columbite-type V2NiO6, neutral vacancy on the O sublattice, oxygen-rich environment by r²SCAN+U → formation energy 2.94 eV
Sr11P6O2 in C2 by DFT-r2SCAN → energy above competing phases 49 meV/atom
Mg5Rh4Hg2 in R-3m by DFT-r2SCAN → net magnetic moment 0.00 μB per atom
AlZn2AgTe4 in I-42m, (102) slab by DFT-r2SCAN → ionization potential 5.44 eV
Nb4CaO11 in P6322 by DFT-r2SCAN → volume 12.9 Å³ per atom
GeSb2Te5 in C2/m by r²SCAN+rVV10 → volume 37.1 Å³ per atom
Ga2Zr in I41/amd by DFT-r2SCAN (remark: −0.53 eV on another face) → adsorption energy of H by r2SCAN -0.07 eV
Ta2ZrO7 in Pnna by DFT-r2SCAN → bulk modulus 151 GPa
TiSrN2 in P4/nmm, (001) slab by DFT-r2SCAN → adsorption energy of whole CH4 in r2SCAN -0.13 eV
Ni2SiO4 in Fd-3m by B3LYP → net magnetic moment 0.00 μB per atom
Co2FeSi3 in Pnma, (001) slab by DFT-r2SCAN → work function 4.64 eV
NiI2O6 in Pa-3 by r²SCAN+U → density 4.54 g/cm³, energy above competing phases 39 meV/atom [experimental value: NiI2O6 (phase not stated): density = 5.07 g/cm³ (298 K)]
WAs2O7 in P21, neutral O vacancy, O-rich by r²SCAN+U → formation energy 2.14 eV
Pb3Zr6C4 in P-6m2 by DFT-PBEsol → volume 17.4 Å³ per atom
Ni2Mg3 in P21/m by DFT-r2SCAN → bulk modulus 71 GPa
AuAgNa2O2 in Fmmm, (010) slab by DFT-r2SCAN → surface energy 0.40 J/m²
Nb3LaO9 in P63/m, (10-10) slab by G0W0 from r²SCAN, with the vacuum from r²SCAN → ionisation energy by G0W0 9.28 eV, electron affinity by G0W0 3.20 eV
NiZnSb in F-43m, (111) surface by RPBE → adsorption energy of C by RPBE 3.83 eV, adsorption energy of CH3 by RPBE 0.68 eV, adsorption energy of C less that of CH3 by RPBE 3.15 eV
CdMgAs4 in F222 by DFT-r2SCAN → binding energy of a hydrogen-like acceptor 21.8 meV, orbital radius of a hydrogen-like acceptor 22.8 Å, binding energy of a hydrogen-like donor 12.5 meV, orbital radius of a hydrogen-like donor 40.3 Å, static permittivity that screens a point charge 14.2
Te2SO7 in Pmn21 by r²SCAN+rVV10 → volume 14.2 Å³ per atom [experimental value: volume = 14.33 Å³/atom (diffraction)]
AuLaO in P4/nmm, (102) slab by DFT-r2SCAN → surface energy 0.71 J/m²
VSc6O12 in R-3 by DFT-r2SCAN → elongation of the equilibrium shape 1.07, flatness of the equilibrium shape 1, share of the equilibrium shape on its main form of face 48 %, mean surface energy of the equilibrium shape 0.83 J/m², formation energy of a 5 nm particle -3.355 eV per atom, sphericity of the equilibrium shape 0.91
Al2CO in Pna21 by DFT-r2SCAN → formation energy -1.43 eV per atom
PdPtCdBi in Cmcm by a learned potential, on a structure that the potential relaxed and DFT didn't → volume by a learned potential, on a structure that it relaxed and DFT didn't 18.80 Å³ per atom, formation energy by a learned potential, on a structure that it relaxed and DFT didn't -0.290 eV per atom, energy above rivals by a learned potential, on a structure that it relaxed and DFT didn't 52 meV per atom